DFT results

AM05 predicts that TiPd2NiGe2 in P-4m2 (lattice fixed to that of ZrPd2NiGe2) has a D(E) averaged from about 0.2 eV below to about 0.2 eV above E_F of 1.117 states/eV per atom.
r²SCAN+SOC gives Y2InC in P63/mmc a D(E) averaged from about 0.2 eV below to about 0.2 eV above E_F of 0.676 states/eV per atom.
r2SCAN gives Pd7Al in I4/mmm ((001) in-plane biaxial strain of +1.6%, no out-of-plane cell relaxation) (remark: doubtful) an energy difference ΔE with respect to the unstrained lattice of 8.785 meV/atom.
HSE06 gives Mg3Cd3S4Se2 in P3m1 (-1.5% biaxial strain parallel to (0001)) a strain along the (0001) plane normal of 1.322 %.
HSE06 gives K2NbVS4 in P-6m2 (remark: doubtful: it includes the strain energy of another functional's geometry) a formation energy from the elements of -1.2 eV per atom.
MACE-MPA-0 (machine-learned potential) predicts that MoCu3Co2 in P-6m2 has a VRH shear modulus G of 51.61 GPa, a polycrystalline Young's modulus (Hill) of 140.9 GPa, an elastic constant C11 of 273.9 GPa, an elastic constant C12 of 193.3 GPa, an elastic constant C13 of 93.51 GPa and an elastic constant C33 of 278.4 GPa.
HSE06+D3 predicts that monoclinic benzene (C6H6) (P = 4 GPa) has a volume of 8 A^3/atom. Experimentally, C6H6 (P21/c) at ambient pressure has a volume of 8.31 Å³/atom (120 K, diffraction).
WC predicts that Na2InGaTe4 in Amm2 has a calculated direct gap E_g,dir of 0.344 eV.
SevenNet-l3i5+D3(BJ) (machine-learned potential) predicts that Ca2Cu2ZnO2S2 in I4/mmm (+1.5% biaxial strain in the (100) plane) has an energy difference ΔE with respect to the unstrained lattice of 3.275 meV/atom and a mean in-plane stress σ_∥ (positive = tensile) of 2.399 GPa.
r2SCAN predicts that Ba4GeTeIBr in Imma (Imma-type order, 100% pairs of dissimilar atoms) has an E − E(P2/m ordering) of 4.251 meV/atom.
HSE06+D3(BJ) predicts that C2H6Cu in P21/c has a D(E) averaged from about 0.4 eV below to about 0.4 eV above E_F of 0.064 states/eV per atom.
PBEsol gives CaHgGe in P63/mmc a reflectance at 589 nm of 65.56 %, an index of refraction at 589 nm of 3.241, an Im(ñ) at 589 nm of 4.433, an index of refraction at 193 nm of 0.893 and an Im(ñ) at 193 nm of 1.862.
LAK predicts that MgZrPd2 in Fm-3m has a volume of 18 A^3/atom.
PET-OMat-S (machine-learned potential) predicts that La3RuSn in Fmmm (remark: without LO-TO splitting) has a highest-frequency Γ mode without LO–TO splitting of 160 cm^-1.
r2SCAN predicts that Fe3As in Pm-3n has a magnetization M of 2.0 μB per atom.
TM gives VGa4 in Im-3m (on the lattice of MnGa4) a D(E) averaged from about 0.4 eV below to about 0.4 eV above E_F of 0.743 states/eV per atom, a spin polarisation in the vicinity of the Fermi level of -8.84 % and a largest atomic spin magnetic moment of 0.354 μ_B.
PBEsol predicts that CsUTiTe5 in Pmma ((001) in-plane biaxial strain of +2.4%, no out-of-plane cell relaxation) has a D(E) averaged from about 0.4 eV below to about 0.4 eV above E_F of 0.932 states/eV per atom, a spin polarisation in the vicinity of the Fermi level of 63.48 %, a largest atomic spin magnetic moment of 1.770 μ_B and a mean in-plane stress σ_∥ (positive = tensile) of 1.451 GPa.
MACE-MPA-0 (machine-learned potential) predicts that ordered GeS0.2Te0.8 in R-3m has a lowest q = 0 optical phonon frequency ν_opt (minus sign if imaginary) of -91.41 cm^-1.
PET-OMat-S (machine-learned potential) predicts that Eu3TiPt4 in P4/mmm has a lowest q = 0 optical phonon frequency ν_opt (minus sign if imaginary) of 34.12 cm^-1.
r2SCAN predicts that LaAgSbF in P4/nmm has a unit-cell edge length a of 4.297 Å, a lattice constant c of 9.275 Å, a theoretical density of 7.516 g/cc, an average distance from each atom to its closest neighbor of 2.741 Å, a d_min(Ag–first shell) of 2.858 Å and a maximum distance from Ag to its first-shell neighbors of 3.038 Å.
SCAN predicts that ordered Hf0.5Zr0.5TiAs in I4mm has a D(E) averaged from about 0.4 eV below to about 0.4 eV above E_F of 0.539 states/eV per atom.
r2SCAN predicts that strontium tungsten oxide in I41/amd has a B_0 of 69 GPa. When SrWO4 (scheelite, I41/a) is measured, the bulk modulus is 63 GPa (powder, ADXRD in diamond-anvil cell).
r2SCAN gives MnRhAgSn in F-43m a D(E) averaged from about 0.2 eV below to about 0.2 eV above E_F of 0.446 states/eV per atom, a ⟨v_F⟩ of 7.037 10⁵ m/s, a spin polarisation in the vicinity of the Fermi level of -9.06 %, a VRH shear modulus G of 28.39 GPa, a polycrystalline Young's modulus (Hill) of 79.53 GPa and an elastic constant C11 of 141.4 GPa.
PBEsol predicts that La2Ge2Te7 in C2/m has a theoretical density of 5.352 g/cc, an average distance from each atom to its closest neighbor of 2.745 Å, a unit-cell edge length a of 9.815 Å, a b-axis lattice constant of 12.72 Å, a lattice constant c of 7.216 Å and a conventional unit cell angle β of 115.0 degrees.